DFT results

At the PBE level, a (100) slab of VCoSi (vanadium cobalt silicide) (space group Pnma) (film thickness 8.9 Å) shows a mean nearest-neighbour distance of 2.337 Å, a geometric slab thickness excluding atomic radii of 8.737 Å and a shortest interatomic distance of 2.246 Å. At the PBEsol level, the (110) surface of Ta2NbRu3 (space group P4/mmm) (4.3 Å film) shows a mean nearest-neighbour distance of 2.575 Å, a geometric slab thickness excluding atomic radii of 2.176 Å and a shortest interatomic distance of 2.545 Å. At the r²SCAN level, a (010) slab of ordered ThSi0.5Ge0.5 (space group Pmc2_1) (film thickness 11.7 Å) shows a work function φ of 3.31 eV. According to PBE, FeCoB2 (iron cobalt boride) (space group Amm2) has a formation enthalpy of -0.37 eV per atom. As measured, RuTe2 (Pnnm) has a volume of 22.66 Å³/atom (diffraction). At the PBEsol level, orthorhombic RuTe2 shows a volume per atom of 22.5 Å³/atom. According to PBE0@PBE, a freestanding sheet of ordered W0.5Mo0.5SSe (space group Pm) (1-layer slab) has a conduction band minimum below the vacuum level of 3.07 eV. According to HSE06, a (11-20) slab of TiSiC2 (space group P3m1) (film thickness 8.1 Å) has an ionization energy of 4.73 eV. In experiments on YTaO4 (P2/c), the formation enthalpy is -2067 kJ/mol, or -3.571 eV/atom (M' monoclinic, powder, 298 K, oxide melt solution calorimetry with literature oxide enthalpies). At the LDA level, M'-YTaO4 (space group P2/c) (remark: doubtful: it includes the strain energy of another functional's geometry) shows a formation enthalpy of -3.68 eV per atom. According to r2SCAN0, the (11-20) surface of InGaAs2 (space group P3m1) (10.4 Å film) has a conduction band minimum below the vacuum level of 3.47 eV. According to PBEsol, Ti2MoSi6 (titanium molybdenum silicide) (space group C222) has a D(E) averaged from about 0.4 eV below to about 0.4 eV above EF of 0.313 states/eV per atom. According to r²SCAN, the (10-10) surface of Hf5ZrN6 (space group P-62m) (14.2 Å film) has a D(E) averaged from about 0.2 eV below to about 0.2 eV above EF of 0.427 states/eV per atom. At the PBEsol+D3 level, a (11-20) slab of ordered In0.5Al0.5N (space group P3m1) (film thickness 4.9 Å) (remark: doubtful: it includes the strain energy of another functional's geometry) shows a surface formation energy of 1.99 J/m2. According to PBEsol, the (010) surface of CrB-type YGe (space group Cmcm) (16.1 Å film) has a D(E) averaged from about 0.2 eV below to about 0.2 eV above EF of 0.536 states/eV per atom. At the EAM (force field) level, the Fe-Co-Al compound Fe2Co3Al (space group P4/mmm) shows a shear modulus (VRH average) of 62.70 GPa, a Young's modulus (Voigt–Reuss–Hill average) of 165.4 GPa, an elastic stiffness constant C11 of 195.9 GPa, an elastic stiffness constant C12 of 141.8 GPa, an elastic stiffness constant C13 of 130.8 GPa and an elastic stiffness constant C33 of 176.7 GPa. At the LDA level, FeIn2O4 (iron indium oxide) (space group Fd-3m) shows a net magnetization of 0.59 μB per atom. At the LDA level, a (11-20)-oriented film of Tl-Pb compound TlPb (≈10-Å-thick layer, film plane {110} in the underlying cubic frame) shows a work function φ of 4.03 eV.